Simulation summary

NbTi$_{3}$O$_{8}$ (No. 12) (biaxial ε$_{∥}$ = -2.4%, (100) plane) was studied in PBEsol (remark: doubtful: the average over energy may be far from the value at the Fermi level itself, and can even change the other way), where its electronic density of states near the Fermi level (within about 0.4 eV) equals 0.331 states/eV per atom.
Ag3AuCu2Sn2 (Amm2) (at 5 GPa) was studied in PBEsol, where its atomic volume equals 16 Å^3/atom.
MnNi$_{6}$Al (No. 123) was studied in PBE, where its heat of formation equals -0.3 eV per atom.
Within PBEsol, Al$_{5}$As$_{2}$Sb$_{3}$ (No. 119) (biaxial ε$_{∥}$ = +1%, (001) plane) is found to have a length of lattice vector a of 4.271 Å, a c-axis length of 29.50 Å, a density ρ of 4.012 g/cm^3, a mean nearest-neighbour distance of 2.571 Å, a minimum first-shell distance around Sb of 2.647 Å and a maximum first-shell Sb–neighbour separation r$_{max}$ of 2.650 Å.
Within EAM (force field), AuCu2 (P-3m1) (-3% uniaxial strain along [0001], other dimensions held) is found to have an energy difference ΔE with respect to the unstrained lattice of 13.24 meV per atom and a longitudinal stress in uniaxial tension (+) or compression (−) of -11.29 GPa.
In3GaTe2Se2 (F222) (+2% uniaxial strain along [001]) was studied in PET-MAD-S 1.6 (machine-learned potential), where its atomic volume equals 30 Å^3/atom.
beta-FeB (biaxial ε$_{∥}$ = +1%, (001) plane) was studied in PBEsol, where its computed bandgap energy equals 0.0 eV. When unstrained FeB (Pnma) is measured, the band gap is 0 eV (a metal, no gap).
InGaSe$_{2}$ (No. 160) (at 6 GPa) was studied in HSE06, where its computed bandgap energy equals 1.2 eV.
Within PBE, Be (No. 194) (at 16 GPa) is found to have an atomic volume of 7 Å^3/atom. Measurements on Be (P63/mmc) at ambient pressure find a volume of 8.11 Å³/atom (diffraction).
Fe$_{2}$CoNi (No. 156) was studied in BLYP, where its electronic density of states near the Fermi level (within about 0.2 eV) equals 1.728 states/eV per atom and its average electron speed at the Fermi level equals 2.171 10⁵ m/s.
Within PBEsol, La4MnFe3Si4 (P-4m2) is found to have an atomic volume of 19 Å^3/atom.
GaAlN$_{2}$ (No. 156) (uniaxial strain ε = +3% along [0001]) was studied in PBEsol (remark: without LO-TO splitting), where its ω$_{max}$(Γ) equals 669 cm-1.
Within PBE+D3, K$_{2}$IBr (No. 123) is found to have an average electron effective mass of 0.32 m_e.
SbO$_{2}$ (No. 225) (keeping the BiO$_{2}$ lattice) was studied in PET-MAD-S 1.6 (machine-learned potential), where its B$_{0}$ equals 93 GPa. Experiment gives unstrained SbO2 (β) a bulk modulus of 105 GPa.
Within GFN1-xTB (tight binding), SiGe (No. 119) (remark: without LO-TO splitting) is found to have an ω$_{max}$(Γ) of 167 cm-1. In experiments on Si0.5Ge0.5 (diamond-type random alloy, Fd-3m), the highest zone-centre phonon is 490 cm⁻¹ (film, 300 K, Raman scattering).
Within PBEsol, LaAgO2 (R-3m) is found to have a harmonic average of the effective mass of holes over crystal directions of 1.257 m_e.